Simulation summary

tetragonal TiFePtNi in P4mm, No. 99, on the lattice of MnFePtNi; GGA-PBEsol; net magnetic moment μ 0.6 Bohr magnetons per atom
Sr4ZnO5 in I4; GGA-PBEsol; theoretical smallest direct gap 2.656 eV
tetragonal CaFeAuSi₂ in I-4m2, No. 119; OFR2 (remark: not the ground state); near-Fermi-level density of states (DOS, window half-width ≈ 0.2 eV) 0.676 states/eV per atom; spin polarization near EF -26.55 %; max. atomic spin moment ms 1.952 μ_B
hexagonal LaHgGa in P6₃/mmc, No. 194; PET-OMat-S (machine-learned potential); Voigt–Reuss–Hill shear modulus 29.72 GPa; Hill-averaged Young's modulus 75.59 GPa; single-crystal elastic constant C11 113.3 GPa; single-crystal elastic constant C12 37.55 GPa; single-crystal elastic constant C13 41.17 GPa; single-crystal elastic constant C33 57.27 GPa
triclinic C₁₆H₁₆N₂S₄ in P-1, No. 2; HSE06+D3; theoretical band-gap energy 3.0 eV
orthorhombic HfPt₆Ag in Cmmm, No. 65, P4/mmm order; GGA-PBEsol; average volume per atom 16 Å^3/atom
trigonal V₆CrGe in P3, No. 143; r²SCAN; formation enthalpy -0.2 eV per atom
monoclinic W₂AlInS₈ in C2/m, No. 12, C2/m order with 100% unlike pairs; r²SCAN; CBM effective mass 0.74 m₀
tetragonal NbTi₃P₂ in I4mm, No. 107; GGA-PBEsol (remark: doubtful: the average over energy may be far from the value at the Fermi level itself, and can even change the other way); near-Fermi-level density of states (DOS, window half-width ≈ 0.2 eV) 0.645 states/eV per atom
tetragonal ReNi₄ in I4/m, No. 87; optB86b-vdW; average volume per atom 11 Å^3/atom
orthorhombic Cu₁₀Au₂In₃Bi in Pmmm, No. 47; r²SCAN; formation enthalpy 0.1 eV per atom
rhombohedral Ga₃N₂P in R32, No. 155, on the lattice of Ga3N2As; HSE; theoretical smallest direct gap 2.929 eV; direction-averaged hole mass mh (harmonic mean) 1.744 m₀
B19 TiPd in Pmma, No. 51; HSE; average volume per atom 15 Å^3/atom [experiment: TiPd (Pm-3m): volume = 16.08 Å³/atom (diffraction)]
monoclinic SrLaGa₈ in C2/m, No. 12, +1.5% biaxial strain in the (001) plane, other dimensions held; GGA-PBEsol; theoretical band-gap energy 0.0 eV
tetragonal NpRu₂Ge₂ in I4/mmm, No. 139; DFT-LDA; average volume per atom 17 Å^3/atom
cubic K₂CdZnF₆ in Fm-3m, No. 225, on the lattice of Rb2CdZnF6; GGA-PBEsol; theoretical band-gap energy 3.1 eV
Co2FeNiS6 in R3, +0.75% uniaxial strain along [0001]; GGA-PBEsol; mean transverse strain ε_trans -0.236 %
orthorhombic V₃GaC in Cmcm, No. 63, at 3 GPa; PET-MAD-S 1.6 (machine-learned potential); average volume per atom 12 Å^3/atom
tetragonal ZrScTi₂Ni₈In₄ in I4/mmm, No. 139; PET-OMat-S (machine-learned potential); Voigt–Reuss–Hill shear modulus 48.14 GPa; Hill-averaged Young's modulus 129.2 GPa; single-crystal elastic constant C11 171.4 GPa; single-crystal elastic constant C12 118.7 GPa; single-crystal elastic constant C13 117.7 GPa; single-crystal elastic constant C33 170.4 GPa
orthorhombic Ni₆Al₅Sn in Cmmm, No. 65; GGA-PBEsol; lowest ω_opt(Γ) (< 0 if imaginary) 70.88 cm⁻¹
ThCuPO in P4/nmm, +2% biaxial strain in the (110) plane; MACE-MPA-0 (machine-learned potential); average volume per atom 16 Å^3/atom
BaPbHfNbO6 in P42/mmc; GGA-PBEsol; theoretical band-gap energy 0.0 eV
orthorhombic Ba₂CoZnN₂ in Pmmm, No. 47; HSE; net magnetic moment μ 0.0 Bohr magnetons per atom
monoclinic ScLaRu₂O₆ in C2/m, No. 12; PBEsol+DMFT; highest long-lived on-site d-electron moment in the paramagnetic (PM) phase 0.389 μ_B; max. d-shell μ_inst 1.460 μ_B; quasiparticle mass renormalization 1.480
tetragonal Y₃ZrRh₄ in P4/mmm, No. 123, -1% biaxial strain in the (001) plane; GGA-PBEsol; average in-plane stress (tensile positive) -2.220 GPa
triclinic C₁₈H₁₀F₂N₂O₄ in P-1, No. 2; vdW-DF3-opt1; theoretical band-gap energy 0.0 eV
triclinic Cs₂KPb₂Cl₈ in P-1, No. 2; GGA-PBEsol; formation enthalpy -1.5 eV per atom
triclinic ZnAs₂F₁₂ in P-1, No. 2, at 4.5 GPa; optB88-vdW; theoretical smallest direct gap 4.539 eV
rhombohedral Ca₂RhPt₃ in R-3m, No. 166; GGA-PBEsol; formation enthalpy -0.8 eV per atom
orthorhombic BaPbNCl in Pmm2, No. 25; r²SCAN; maximum distance from Pb to its first-shell neighbors 2.324 Å
rhombohedral In₂Ga₄AlP₇ in R3m, No. 160, at 4.5 GPa; HSE; unit-cell edge length a 3.881 Å; unit-cell edge length c 66.85 Å; crystal density 4.298 g/cm³; average nearest-neighbor distance 2.347 Å; minimum first-shell coordination distance d_min of P 2.318 Å; maximum distance from P to its first-shell neighbors 2.505 Å
rhombohedral Pb₃SnSeTe₃ in R3m, No. 160; MACE-MPA-0 (machine-learned potential); lowest ω_opt(Γ) (< 0 if imaginary) 30.15 cm⁻¹